tetragonal Sr2HfMnO6 (#123), +3% uniaxial strain along [100]; DFT (PBEsol) (remark: not the ground state; doubtful); DOS within ~0.2 eV of E_F: 0.184 states/eV per atom; spin polarization ratio near the Fermi energy: 89.02 %
Sc2InGaO6 (P-3m1), -1.6% biaxial strain in the (0001) plane; DFT (PBEsol); cell parameter a: 3.307 Å; unit-cell edge length c: 12.51 Å; ρ: 5.195 g/cm3; mean distance to the closest neighbouring atom: 2.043 Å; shortest O nearest-neighbour distance: 1.909 Å; longest O–X distance (X = first-shell neighbor): 2.196 Å
monoclinic Bi2Te3 (#15); DFT (PBEsol) (remark: doubtful: the gap is so narrow that the bands may be crossed or inverted); theoretical E_g: 0.05 eV [measured: Bi2Te3 (tellurobismuthite, R-3m): band gap = 0.15 eV]
monoclinic ordered PtGe0.375Si0.625 (#8); DFT (PBEsol); DOS within ~0.4 eV of E_F: 0.250 states/eV per atom
rhombohedral Sb (#166), -0.75% uniaxial strain along [0001]; DFT (PBE); total energy per atom referenced to zero strain: 0.199 meV atom⁻¹; applied uniaxial stress (σ > 0 for tension): -0.234 GPa
tetragonal ordered GeZnSe0.5Te1.5 (#123), on the lattice of Ge2Sn2SeTe3; DFT (PBE); mean distance to the closest neighbouring atom: 2.790 Å; mean Zn-site bond distance (CN = 6): 3.069 Å
hexagonal MoSb (#187); MACE-MPA-0 (machine-learned potential); heat of formation: 0.26 eV/atom
4H-Ge (#194), started as P63/mmc; MACE-MPA-0 (machine-learned potential); bulk modulus B_0: 76 GPa [measured: Ge (Fd-3m): bulk modulus = 77.2 GPa (isothermal)]
trigonal ordered W0.75Mo0.25S0.5Se1.5 (#156); PBE+D3(BJ); cell parameter a: 3.245 Å; unit-cell edge length c: 25.22 Å; ρ: 8.555 g/cm3; mean distance to the closest neighbouring atom: 2.491 Å
orthorhombic ordered WTaSi1.5Ge0.5 (#25); PET-OMAD-S (machine-learned potential); cell volume per atom: 15.3 Å3/atom
trigonal BaGaGeH (#156), +4.5% biaxial strain in the (11-20) plane; PBE+D3; lowest zone-center optical phonon frequency (negative if imaginary): 78.21 cm⁻¹
tetragonal WO3 (#113); RPBE (remark: doubtful: it includes the strain energy of another functional's geometry); heat of formation: -2.02 eV/atom [measured: WO3 (P21/c): formation enthalpy = -201.45 kcal/mol, or -2.1839 eV/atom (298 K, yellow form)]
PAsO4 (Pnma), -2.4% biaxial strain in the (001) plane; PBE+D3(BJ); cell volume per atom: 12.7 Å3/atom [measured: unstrained PAsO4 (Pnma): volume = 12.71 Å³/atom (diffraction)]
monoclinic VAl2P3O12 (#5); PBE+U; cell parameter a: 8.909 Å; unit-cell edge length b: 5.041 Å; unit-cell edge length c: 11.36 Å; lattice angle β of the conventional cell: 90.40 °
MnP-type FeP (#62), -3% biaxial strain in the (010) plane; DFT (PBE); largest local spin magnetic moment μ_spin: 0.585 Bohr magnetons; average in-plane normal stress (+ tensile, − compressive): -12.53 GPa [measured: unstrained FeP (Pnma): ordered moment = 0.46 μB (for Fe, 4.2 K, Fe I site)]
cubic TiMoCo4 (#216); SevenNet-l3i5 (machine-learned potential) (remark: without LO-TO splitting); highest phonon wavenumber at q = 0 (without LO–TO splitting): 393 cm⁻¹